Q: What does r2SCAN meta-GGA give for hexagonal WSn2 [P6_422]?
A: The stiffness matrix element C33 is 271.2 GPa, the stiffness matrix element C44 is 70.86 GPa, the Poisson's ratio (Hill) is 0.275, the aggregate compressional wave velocity VP is 4.560 km/s, the transverse sound velocity vt of the polycrystalline aggregate is 2.541 km/s and the Debye temperature (elastic) is 313.3 K.

Task: estimate the DFT-LDA result for rhombohedral KSbO3 [R-3].
Answer: stiffness matrix element C33 101.1 GPa, stiffness matrix element C44 27.37 GPa, Poisson's ratio (Hill) 0.300, aggregate compressional wave velocity VP 5.290 km/s, transverse sound velocity vt of the polycrystalline aggregate 2.826 km/s and Debye temperature (elastic) 380.5 K

Experiment gives WSe2 (2H, P63/mmc) a C33 of 52.1 GPa (few layers, 300 K, Raman spectroscopy with linear chain analysis) and a C44 of 18.6 GPa (few layers, 300 K, Raman spectroscopy with linear chain analysis).
Q: What does rVV10 give for WSe2 [P63/mmc] (on the lattice of WS2)?
A: The stiffness matrix element C33 is 173.4 GPa, the stiffness matrix element C44 is 44.74 GPa and the Poisson's ratio (Hill) is 0.251.

Task: estimate the DFT (PBE) result for tetragonal ordered Sn0.2Si0.8C [I-4m2].
Answer: stiffness matrix element C33 332.1 GPa and stiffness matrix element C44 189.7 GPa

Task: estimate the rev-vdW-DF2 result for trigonal ZrSSe [P3m1].
Answer: stiffness matrix element C33 39.89 GPa and stiffness matrix element C44 11.51 GPa

Q: What does rev-vdW-DF2 give for 2H-WS2?
A: The stiffness matrix element C33 is 52.25 GPa, the stiffness matrix element C44 is 17.45 GPa and the Poisson's ratio (Hill) is 0.206.

Q: What does r2SCAN meta-GGA give for CdZnSe2 [P3m1]?
A: The stiffness matrix element C33 is 108.7 GPa, the stiffness matrix element C44 is 17.22 GPa, the Poisson's ratio (Hill) is 0.340, the aggregate compressional wave velocity VP is 3.921 km/s, the transverse sound velocity vt of the polycrystalline aggregate is 1.933 km/s and the Debye temperature (elastic) is 219.2 K.

Q: What does GFN1-xTB (tight binding) give for trigonal ordered Si0.5Ge0.5 [P3m1]?
A: The stiffness matrix element C33 is 151.0 GPa and the stiffness matrix element C44 is 29.41 GPa.

Task: estimate the GFN1-xTB (tight binding) result for GeSi4C5 [P3m1] (on the lattice of SnSi4C5).
Answer: stiffness matrix element C33 410.8 GPa and stiffness matrix element C44 109.5 GPa

Q: What does DFT (PBE) give for tetragonal YHF2 [P4/mmm]?
A: The stiffness matrix element C33 is 92.25 GPa and the stiffness matrix element C44 is 8.15 GPa.

Task: estimate the DFT (PBEsol) result for rhombohedral ordered CdSe0.5Te0.5 [R3m].
Answer: stiffness matrix element C33 73.88 GPa, stiffness matrix element C44 12.47 GPa, Poisson's ratio (Hill) 0.357, aggregate compressional wave velocity VP 3.373 km/s, transverse sound velocity vt of the polycrystalline aggregate 1.591 km/s and Debye temperature (elastic) 169.4 K

Task: estimate the DFT-LDA result for tetragonal AlAsO4 [I-4].
Answer: stiffness matrix element C33 48.30 GPa, stiffness matrix element C44 17.15 GPa, Poisson's ratio (Hill) 0.210, aggregate compressional wave velocity VP 3.925 km/s, transverse sound velocity vt of the polycrystalline aggregate 2.379 km/s and Debye temperature (elastic) 316.1 K

Task: estimate the DFT (PBEsol) result for trigonal Sn3N4 [P31c].
Answer: stiffness matrix element C33 186.3 GPa and stiffness matrix element C44 42.56 GPa

Q: What does DFT-LDA give for B2NP [P3m1]?
A: The stiffness matrix element C33 is 682.4 GPa, the stiffness matrix element C44 is 171.7 GPa, the Poisson's ratio (Hill) is 0.158, the empirical Vickers hardness estimate is 30.40 GPa, the aggregate compressional wave velocity VP is 12.41 km/s and the transverse sound velocity vt of the polycrystalline aggregate is 7.905 km/s.

Task: estimate the DFT (PBE) result for trigonal ordered CuAl0.5Ga0.5O2 [P-3m1].
Answer: stiffness matrix element C33 486.0 GPa, stiffness matrix element C44 34.88 GPa, Poisson's ratio (Hill) 0.312, aggregate compressional wave velocity VP 6.720 km/s, transverse sound velocity vt of the polycrystalline aggregate 3.511 km/s and Debye temperature (elastic) 529.0 K

Q: What does DFT-LDA give for Ga2NP [P-4m2]?
A: The stiffness matrix element C33 is 172.9 GPa, the stiffness matrix element C44 is 86.84 GPa, the Poisson's ratio (Hill) is 0.267, the empirical Vickers hardness estimate is 10.66 GPa, the aggregate compressional wave velocity VP is 6.607 km/s and the transverse sound velocity vt of the polycrystalline aggregate is 3.723 km/s.

Q: What does DFT (PBEsol) give for trigonal GaAl5N3As3 [P3m1]?
A: The stiffness matrix element C33 is 190.0 GPa, the stiffness matrix element C44 is 42.73 GPa, the Poisson's ratio (Hill) is 0.309, the aggregate compressional wave velocity VP is 6.287 km/s, the transverse sound velocity vt of the polycrystalline aggregate is 3.302 km/s and the Debye temperature (elastic) is 437.5 K.

Q: What does r2SCAN meta-GGA give for tetragonal BaGa2 [P4/nmm]?
A: The stiffness matrix element C33 is 32.36 GPa and the stiffness matrix element C44 is 18.57 GPa.

Task: estimate the GFN1-xTB (tight binding) result for trigonal ordered MoS1.5Se0.5 [P3m1] (remark: doubtful: it relaxed to a cell whose proportions differ from the given one's by over 8%).
Answer: stiffness matrix element C33 78.62 GPa, stiffness matrix element C44 6.80 GPa and Poisson's ratio (Hill) 0.297

Q: What does GFN1-xTB (tight binding) give for HfSi4C5 [R3m]?
A: The stiffness matrix element C33 is 344.2 GPa and the stiffness matrix element C44 is 6.21 GPa.

Q: What does DFT (PBEsol) give for tetragonal ordered Zn0.5Mg0.5 [P4/mmm]?
A: The stiffness matrix element C33 is 56.75 GPa, the stiffness matrix element C44 is 41.62 GPa, the Poisson's ratio (Hill) is 0.360, the aggregate compressional wave velocity VP is 4.272 km/s, the transverse sound velocity vt of the polycrystalline aggregate is 1.997 km/s and the Debye temperature (elastic) is 259.1 K.

Q: What does r2SCAN+rVV10 give for trigonal ordered InSe0.5S0.5 [P-3m1]?
A: The stiffness matrix element C33 is 35.93 GPa, the stiffness matrix element C44 is 9.84 GPa and the Poisson's ratio (Hill) is 0.271.

Task: estimate the DFT (PBE) result for trigonal ordered CdS0.5Se0.5 [P3m1] (on the lattice of Hg2SSe).
Answer: stiffness matrix element C33 72.98 GPa, stiffness matrix element C44 14.20 GPa, Poisson's ratio (Hill) 0.325, aggregate compressional wave velocity VP 3.619 km/s, transverse sound velocity vt of the polycrystalline aggregate 1.842 km/s and Debye temperature (elastic) 200.2 K

In experiments on TiB2 (P6/mmm), the C33 is 432 GPa (single crystal, dynamic resonance), the C44 is 262.6 GPa (single crystal, 300 K), the Poisson's ratio is 0.11 (298 K), the longitudinal speed of sound is 10930 m/s (ceramic, about 1% porous, ultrasonic), the transverse speed of sound is 7300 m/s (ceramic, about 1% porous, ultrasonic) and the Debye temperature is 1024 K.
Q: What does DFT (PBE) give for hexagonal TiB2?
A: The stiffness matrix element C33 is 454.5 GPa, the stiffness matrix element C44 is 258.4 GPa, the Poisson's ratio (Hill) is 0.120, the aggregate compressional wave velocity VP is 11.51 km/s, the transverse sound velocity vt of the polycrystalline aggregate is 7.567 km/s and the Debye temperature (elastic) is 1207 K.